Compound & Space group & Case & measured & Functional & Remark & E$_{vac}$ − E$_{F}$ [eV] \\
\hline
IrCuAl2 & Cmme & (110) surface, 10.8 Å film & - & r²SCAN+SOC & - & 4.79 \\
PtCoO2 & R-3m & (11-20) surface, 8.4 Å film & - & DFT (r2SCAN) & - & 4.68 \\
Pt$_{2}$Ni$_{3}$ & - & thin film exposing the (100) face, ≈8-Å-thick layer, film plane {211} in the underlying cubic frame, outermost Pt exchanged for Au & - & DFT (PBE) & - & 5.01 \\
LiAg & P6$_{3}$/mmc & (10$\bar{1}$0)-oriented surface, 12.7 Å thick layer & - & DFT (PBE) & - & 3.37 \\
Ni$_{2}$Au$_{3}$Al$_{3}$ & P4mm & (110)-oriented surface, 4.6 Å thick layer & - & DFT (PBE) & - & 4.54 \\
ordered PdGe$_{0.5}$Si$_{0.5}$ & Pmc2$_{1}$ & (010)-oriented surface, 6.3 Å thick layer & - & DFT (r2SCAN) & - & 4.32 \\
nickel monosilicide & Pmmn & (001)-oriented surface, 18.7 Å thick layer & NiSi (Pnma): work function = 4.82 eV & DFT (PBE) & - & 4.64 \\
Ti$_{2}$AuCu & P4mm & (110)-oriented surface, 9.0 Å thick layer & - & DFT (PBE) & - & 4.42 \\
ZrMoN$_{2}$ & P$\bar{6}$m2 & (11$\bar{2}$0)-oriented surface, 7.3 Å thick layer & - & DFT (PBE) & - & 2.82 \\
Ta$_{2}$NbN$_{3}$ & P$\bar{6}$2m & (10$\bar{1}$0)-oriented surface, 18.0 Å thick layer & - & DFT (PBEsol) & - & 4.71 \\
Sc$_{4}$COCl$_{4}$ & - & neutral vacant scandium site ($\mathrm{Vac_{Sc}}$) (next to 1 C, 3 Cl and 2 O) in a sheet, 20-atom supercell & - & DFT (PBEsol) & doubtful & 5.13 \\
hcp elemental cadmium & - & (0001)-oriented surface, 15.9 Å thick layer & Cd (P63/mmc): work function = 4 eV (photoelectric) & RPBE & - & 3.64 \\
Hf$_{2}$ReZn & Fm$\bar{3}$m & (110)-oriented surface, 4.6 Å thick layer & - & DFT (PBEsol) & - & 4.09 \\
B2 RuAl & Pm-3m & (110) surface, 4.2 Å film & - & DFT (PBE) & - & 4.70 \\
Ta$_{3}$CrTe$_{8}$ & - & 2D form & - & PW91 & not the ground state & 4.74 \\
cadmium monoxide & - & thin film exposing the (001) face, slab thickness of about 12 Å & - & revPBE & doubtful & 4.71 \\
Co3Ni & P4/mmm & (110) surface, 6.9 Å film & - & DFT (PBEsol) & - & 4.81 \\
W$_{2}$MoN$_{3}$ & P$\bar{6}$2m & (10$\bar{1}$0)-oriented surface, 17.2 Å thick layer & - & DFT (r2SCAN) & - & 4.64 \\
bcc elemental tantalum & - & (110)-oriented surface, 11.7 Å thick layer & work function = 4.8 eV (bcc, (110) face) & DFT (PBE) & - & 4.74 \\
rhombohedral Bi & R-3m & (10-11) surface, 7.6 Å film & Bi (R-3m): work function = 4.22 eV (relatively uncertain value, photoemission) & WC & doubtful & 4.33 \\
IrPd & R-3m & (10-11) surface, 9.5 Å film & - & DFT (PBE) & - & 5.10 \\
Mo & Im-3m & (110) surface, 13.4 Å film & work function = 4.95 eV ((110) face) & r²SCAN+rVV10 & - & 4.66 \\
metallic lithium & Fm$\bar{3}$m & (110)-oriented surface, 7.6 Å thick layer & Li (bcc, Im-3m): work function = 2.9 eV (polycrystal, field emission) & DFT (r2SCAN) & - & 2.95 \\
CuAl$_{5}$ & - & thin film exposing the (001) face, t$_{film}$ ≈ 13 Å, surface ∥ parent {111}_cubic & - & DFT (r2SCAN) & - & 4.18 \\